Computed values

Q: What does PET-OMAD-S (machine-learned potential) give for Ta3Mo5 [Imm2]?
A: The atomic volume is 16.1 Å^3/atom.

Q: What does r2SCAN meta-GGA give for CsPCl6 [F-43m, No. 216]?
A: The atomic volume is 33.4 Å^3/atom.

Task: estimate the r2SCAN meta-GGA result for Sr2CuGe [R3m, No. 160].
Answer: atomic volume 33.0 Å^3/atom

Q: What does DFT (PBEsol) give for KBi2NbSe6 [C2/m, No. 12]?
A: The atomic volume is 29.0 Å^3/atom.

Q: What does DFT (PBEsol) give for TiHf2NbO8 [Cm, No. 8] (under uniaxial strain of +2.4% in the [001] direction)?
A: The atomic volume is 13.1 Å^3/atom.

Q: What does MACE-MPA-0+D3(BJ) (machine-learned potential) give for KTlC2O6 [R-3]?
A: The atomic volume is 14.1 Å^3/atom.

Task: estimate the PET-OMAD-S (machine-learned potential) result for Li2AgF3 [P-3m1, No. 164] (at 3 GPa).
Answer: atomic volume 9.5 Å^3/atom

Q: What does r2SCAN meta-GGA give for Mn5CoNi [R3m, No. 160] (-1% biaxial strain parallel to (0001))?
A: The atomic volume is 10.2 Å^3/atom.

Experimentally, C4H15B11Br6Si (P-1) has a volume of 13.51 Å³/atom (150 K, diffraction).
Task: estimate the r2SCAN+rVV10 result for C4H15B11Br6Si [P-1, No. 2].
Answer: atomic volume 13.2 Å^3/atom

When Ca2SiO4 (P21/c) at ambient pressure is measured, the volume is 12.33 Å³/atom (diffraction).
Q: What does HSE06 hybrid DFT give for K2NiF4-type Ca2SiO4 (at 16 GPa)?
A: The atomic volume is 9.8 Å^3/atom.

Q: What does DFT (PBEsol) give for BaTiAs2O8 [P-3, No. 147]?
A: The atomic volume is 14.4 Å^3/atom.

Task: estimate the PET-OMat-S (machine-learned potential) result for SrGa2P2 [P6_3/mmc, No. 194].
Answer: atomic volume 22.9 Å^3/atom

Q: What does DFT (PBEsol) give for Mn3Hg3S4Te2 [P3m1, No. 156]?
A: The atomic volume is 25.7 Å^3/atom.

Q: What does HSE06+D3 give for In7GaTe3Se5 [P3m1, No. 156] (at 1.5 GPa)?
A: The atomic volume is 29.8 Å^3/atom.

Task: estimate the r2SCAN meta-GGA result for Ti2HfMoC4 [C2/m].
Answer: atomic volume 10.7 Å^3/atom

Task: estimate the rev-vdW-DF2 result for ZrSn2PtS8 [P3m1, No. 156].
Answer: atomic volume 21.7 Å^3/atom

Q: What does DFT (PBEsol) give for In3Ga5Sb5As3 [Pmm2, No. 25]?
A: The atomic volume is 28.5 Å^3/atom.

Task: estimate the HSE06 hybrid DFT result for Fr2NiH4 [I4/mmm, No. 139] (at 3 GPa).
Answer: atomic volume 20.7 Å^3/atom

Q: What does PET-OMAD-S (machine-learned potential) give for GaIn3AlN5 [R3m]?
A: The atomic volume is 13.6 Å^3/atom.

Q: What does r2SCAN meta-GGA give for CsAu2As [Cmcm, No. 63]?
A: The atomic volume is 33.5 Å^3/atom.

Q: What does rev-vdW-DF2 give for InNbS3 [P2_1/m, No. 11] (-0.5% biaxial strain parallel to (100))?
A: The atomic volume is 19.7 Å^3/atom.

Task: estimate the SevenNet-0 (machine-learned potential) result for Ti3Si4C7 [R3m, No. 160].
Answer: atomic volume 11.5 Å^3/atom

Task: estimate the PET-OMat-S (machine-learned potential) result for Cd2InVAs4 [I-4, No. 82] (-0.75% biaxial strain parallel to (001)).
Answer: atomic volume 27.2 Å^3/atom

Measurements on C10H12Br2CuN4O2 (P-1) at ambient pressure find a volume of 10.84 Å³/atom (123 K, diffraction).
Q: What does r2SCAN+D3(BJ) give for C10H12Br2CuN4O2 [P-1, No. 2] (at 1 GPa)?
A: The atomic volume is 9.9 Å^3/atom.

Q: What does MS0 give for GaAlBP3 [Cm]?
A: The atomic volume is 17.1 Å^3/atom.

Task: estimate the r2SCAN+rVV10 result for HfSnPtS6 [P-31c, No. 163].
Answer: atomic volume 22.1 Å^3/atom

Q: What does PET-OMat-S (machine-learned potential) give for NiCu4Ag4 [I4/mmm]?
A: The atomic volume is 14.4 Å^3/atom.

Task: estimate the r2SCAN meta-GGA result for PdAgZnIn [F-43m].
Answer: atomic volume 16.6 Å^3/atom

Measurements on unstrained C7H5NO5 (P-1) find a volume of 9.91 Å³/atom (120 K, diffraction).
Q: What does rVV10 give for C7H5NO5 [P-1, No. 2] (-1.6% biaxial strain parallel to (100))?
A: The atomic volume is 9.6 Å^3/atom.

Task: estimate the r2SCAN+D3(BJ) result for TlOBr [Pmmn, No. 59].
Answer: atomic volume 23.1 Å^3/atom

Task: estimate the r2SCAN meta-GGA result for MnCo4Pd4 [I4/mmm, No. 139].
Answer: atomic volume 13.3 Å^3/atom

Experiment gives unstrained Ga2Se3 (Cc) a volume of 24.56 Å³/atom (diffraction).
Q: What does r2SCAN meta-GGA give for monoclinic Ga2Se3 (under uniaxial strain of -0.5% in the [010] direction)?
A: The atomic volume is 25.1 Å^3/atom.